Calculated properties

We ran PBEsol on Ga2Sb in P63/mmc (+2.4% uniaxial strain along [0001], other dimensions held) (remark: without LO-TO splitting) and found that its ω_max(Γ) is 144 cm^-1.
When TeO₂ in C2 is calculated with HSE06, the calculated direct band gap is 4.003 eV. Experimentally, TeO2 (alpha-TeO2 (paratellurite), P41212) has a smallest direct gap of 3.79 eV (powder, diffuse reflectance spectroscopy).
We ran PBEsol on Ta₂Se₅ in C2/c and found that its calculated bandgap is 0.00 eV.
When LiScNiSi in F4̄3m (+2.4% equibiaxial strain in (001), other strain components zero) is calculated with r2SCAN (remark: without LO-TO splitting), the ω_max(Γ) is 433 cm^-1.